Calculated properties

anatase (TiO<sub>2</sub>), uniaxially strained by +2.4% along [001] by Buckingham (force field) (remark: without LO-TO splitting) → highest zone-center phonon 831 cm⁻¹; vs experiment: unstrained TiO2 (anatase, I41/amd): highest zone-centre phonon = 639 cm⁻¹ (powder, Raman)
BN (Fmm2, No. 42), (010) biaxial strain, ε = +3% by GFN1-xTB (tight binding) (remark: without LO-TO splitting) → highest zone-center phonon 1086 cm⁻¹; vs experiment: unstrained BN (hexagonal, AA' stacking, P63/mmc): highest zone-centre phonon = 1367 cm⁻¹ (infrared spectroscopy)
GaN (gallium nitride), sheet by DFT (r2SCAN) (remark: doubtful; without LO-TO splitting) → highest zone-center phonon 796 cm⁻¹
WS<sub>2</sub> (tungsten sulfide) (P6<sub>3</sub>/mmc, No. 194) by vdW-DF-cx (remark: without LO-TO splitting) → highest zone-center phonon 434 cm⁻¹; vs experiment: highest zone-centre phonon = 438.3 cm⁻¹ (powder, 300 K, infrared reflectance)
Cu<sub>6</sub>InBi intermetallic (Pmm2, No. 25) by PET-MAD-S 1.6 (machine-learned potential) (remark: without LO-TO splitting) → highest zone-center phonon 208 cm⁻¹
RuCuAl<sub>2</sub> intermetallic (Cmmm, No. 65) by DFT-LDA (remark: without LO-TO splitting) → highest zone-center phonon 414 cm⁻¹
Pb<sub>3</sub>SiGe<sub>4</sub> (P-43m, No. 215) by DFT-LDA (remark: without LO-TO splitting) → highest zone-center phonon 330 cm⁻¹
BP, sheet by RPBE (remark: without LO-TO splitting) → highest zone-center phonon 951 cm⁻¹
WRe intermetallic (Cmmm, No. 65), (100) biaxial strain, ε = -2% by DFT (r2SCAN) (remark: doubtful: differences from other cells or methods may come from unequal k-meshes, smearings or other settings; without LO-TO splitting) → highest zone-center phonon 215 cm⁻¹
Ba<sub>2</sub>NbZrO<sub>6</sub> (barium niobium zirconium oxide) (P4/mmm, No. 123) by MACE-MPA-0 (machine-learned potential) (remark: without LO-TO splitting) → highest zone-center phonon 586 cm⁻¹
Mg2HfZrO6 (Fm-3m) by DFT (PBEsol) (remark: without LO-TO splitting) → highest zone-center phonon 929 cm⁻¹
FeSe (iron selenide), sheet by DFT (PBEsol) (remark: doubtful; without LO-TO splitting) → highest zone-center phonon 348 cm⁻¹
AlCu intermetallic (R-3m, No. 166) by DFT (PBEsol) (remark: without LO-TO splitting) → highest zone-center phonon 308 cm⁻¹
LiAlI<sub>4</sub> (lithium aluminum iodide) (P-4m2, No. 115) by PBE+D3(BJ) (remark: without LO-TO splitting) → highest zone-center phonon 323 cm⁻¹
NiCl<sub>2</sub> (nickel chloride) (R-3m, No. 166), fixed NiBr<sub>2</sub> cell by vdW-DF-C09 (remark: without LO-TO splitting) → highest zone-center phonon 254 cm⁻¹
InBGaAl2P5 (R3m) by PET-OMAD-S (machine-learned potential) (remark: without LO-TO splitting) → highest zone-center phonon 701 cm⁻¹